{"formula": "MgMnF4", "sg": "Cmmm", "xc": "PBEsol", "lowest optical phonon at the zone centre (negative if imaginary) [cm⁻¹]": 65.20}
{"formula": "Ca2FeTaO6", "sg": "P4/mmm", "xc": "PBEsol", "net moment [μB/atom]": 0.37}
{"formula": "HfVCSi", "sg": "R3m", "xc": "MACE-MPA-0 (machine-learned potential)", "lowest optical phonon at the zone centre (negative if imaginary) [cm⁻¹]": 129.6}
{"formula": "Ga2PAs", "sg": "P3m1", "xc": "WC", "bulk modulus [GPa]": 76}
{"formula": "PtTe2", "sg": "P-3m1", "case": "at 4.5 GPa", "xc": "PBE+D3(BJ)", "volume [Å³/atom]": 22.8, "lab value": "PtTe2 (P-3m1) at ambient pressure: volume 24.43 Å³/atom (diffraction)"}
{"formula": "TiFe5O8", "sg": "R-3m", "xc": "PBE+U", "largest spin moment on one atom [μB]": 4.190}
{"formula": "Co8GeN", "sg": "P-42m", "xc": "PBEsol", "density [g/cm³]": 8.030, "mean distance to the nearest neighbour [Å]": 2.041, "lattice constant a [Å]": 3.410, "lattice constant c [Å]": 9.923, "mean distance from the Ge site to its 4 nearest neighbours [Å]": 2.338}
{"formula": "zinc silicon nitride", "sg": "P3m1", "case": "at 5 GPa", "xc": "r²SCAN", "enthalpy relative to the R3m structure [meV/atom]": 11.44}
{"formula": "GeSi4", "sg": "R3m", "case": "+3% uniaxial strain along [11-20]", "xc": "GFN1-xTB (tight binding)", "energy relative to the unstrained cell [meV/atom]": 6.934, "uniaxial stress, positive in tension [GPa]": 3.248}
{"formula": "Cd4TeS3", "sg": "P-43m", "xc": "LDA", "volume [Å³/atom]": 26.5}
{"formula": "WMo3S4Se4", "sg": "Pm", "case": "-2% biaxial strain in the (001) plane", "xc": "GFN1-xTB (tight binding)", "remark": "doubtful: it relaxed to a cell whose proportions differ from the given one's by over 8%", "volume [Å³/atom]": 17.9}
{"formula": "zinc(II) iodide", "sg": "P4_2/nmc", "xc": "r2SCAN+D4", "mean electron mass [m_e]": 0.26}